{"formula": "MgSnF6", "sg": "R-3", "xc": "PBE", "ΔEf [eV atom⁻¹]": -2.89}
{"formula": "K2HgSnSe4", "sg": "I-42m", "xc": "r2SCAN+rVV10", "mass per unit volume [g/cc]": 5.28, "energy above the lowest-energy combination of other phases [meV atom⁻¹]": -27, "cohesive energy Ec [eV atom⁻¹]": 2.99, "measured": "K2HgSnSe4 (tetragonal): density 5.237 g/cm³ (203 K, X-ray density)"}
{"formula": "CsVF3", "sg": "P63/mmc", "xc": "r2SCAN+U", "largest atom-resolved magnetic moment [Bohr magnetons]": 2.26, "magnetisation μ0M [T]": 0.00, "energy of the lowest non-ferromagnetic order relative to the ferromagnetic state [meV per magnetic atom]": -53}
{"formula": "Cr3O4(OH)2", "sg": "C2/m", "xc": "r2SCAN", "magnetization M [μB per atom]": 0.73}
{"formula": "RbInSn2Te6", "sg": "P1", "xc": "r2SCAN", "ΔEf [eV atom⁻¹]": -0.47}
{"formula": "EuPtSi2", "sg": "Cmcm", "xc": "r2SCAN", "mass per unit volume [g/cc]": 8.75, "energy above the lowest-energy combination of other phases [meV atom⁻¹]": -2, "cohesive energy Ec [eV atom⁻¹]": 5.25, "electronic density of states at the Fermi level N(EF) [per eV per atom]": 0.54}
{"formula": "Na2SiO3", "sg": "Cmc21", "xc": "r2SCAN0", "calculated Eg [eV]": 6.91}
{"formula": "pentalithium aluminate", "sg": "P-4m2", "xc": "PBEsol", "V/N [Å3/atom]": 9.3, "measured": "Li5AlO4 (Pmmn): volume 9.36 Å³/atom (diffraction)"}
{"formula": "PtXeF8", "sg": "P-1", "xc": "r2SCAN+D4", "V/N [Å3/atom]": 15.2}
{"formula": "Na3Co2O5", "sg": "C2", "xc": "r2SCAN+U", "mass per unit volume [g/cc]": 4.51, "energy above the lowest-energy combination of other phases [meV atom⁻¹]": 47}
{"formula": "aluminium vanadate", "sg": "Cmcm", "xc": "r2SCAN", "V/N [Å3/atom]": 10.8}
{"formula": "RbScCl2F2", "sg": "P4/mmm", "xc": "HSE06", "calculated Eg [eV]": 6.14}